| crystal | space group | case | experimental value | theory | calculated smallest direct gap [eV] |
|---|---|---|---|---|---|
| cubic AgTaO3 | - | constrained to the KTaO3 lattice | - | DFT (PBE) | 2.232 |
| orthorhombic ordered Hg0.5Cd0.5Se0.5Te0.5 | Pmm2, no. 25 | - | - | HSE06 hybrid DFT | 0.542 |
| tetragonal SnS2 | I-42d, no. 122 | - | SnS2 (P-3m1): smallest direct gap = 2.88 eV (optical measurement) | HSE06@PBE | 2.597 |
| trigonal CaMg2Sb2 | P-3m1, no. 164 | ε_[11-20] = +1%, uniaxial | - | GW (G0W0@LDA) | 1.866 |
| α-Ga2O3 | R-3c | -1.5% uniaxial strain along [1-100] | unstrained Ga2O3 (corundum, R-3c): smallest direct gap = 5.32 eV | PBEsol+D3 | 2.936 |
| MgSnO2 | P4mm | at 2 GPa | - | HSE06@PBE | 2.817 |
| tetragonal Al4As3PO16 | I-4, no. 82 | ε_[001] = +3%, uniaxial | - | HSE06@PBE | 6.243 |
| zinc blende GaN | F-43m, no. 216 | +2.4% biaxial (001) strain at constant perpendicular cell length | unstrained GaN (β, F-43m): band gap = 3.23 eV (300 K, direct) | DFT-LDA | 1.409 |
| orthorhombic YInN2 | Cmmm, no. 65 | - | - | LAK | 1.801 |
| tetragonal Ruddlesden-Popper Sr3Hf2O7 | I4/mmm, no. 139 | - | - | optB88-vdW | 3.889 |
| tetragonal AgSbNb2O7 | I-4m2, no. 119 | under an applied pressure of 2.5 GPa | - | DFT (PBEsol) | 0.868 |
| trigonal ordered ZnS0.75Se0.25 | P3m1, no. 156 | -2% (0001) biaxial strain | - | DFT (PBE) | 1.401 |
| CdZnSSe | P3m1 | - | Cd0.5Zn0.5S0.5Se0.5 (wurtzite, P63mc): band gap = 2.43 eV (film, 300 K, optical transmission) | DFT-LDA | 0.489 |
| wurtzite GaP | P63mc | -2% biaxial strain in the (10-10) plane | GaP (P63mc): band gap = 2.19 eV (nanostructure, film, 10 K, photoluminescence excitation) | GW (G0W0@PBEsol) | 1.918 |
| tetragonal TiO2 | P42/nmc, no. 137 | - | TiO2 (anatase, I41/amd): smallest direct gap = 3.5 eV | PW91 | 2.527 |
| hexagonal ordered Ge0.5Sn0.5O2 | P63mc, no. 186 | - | - | DFT (PBE) | 1.807 |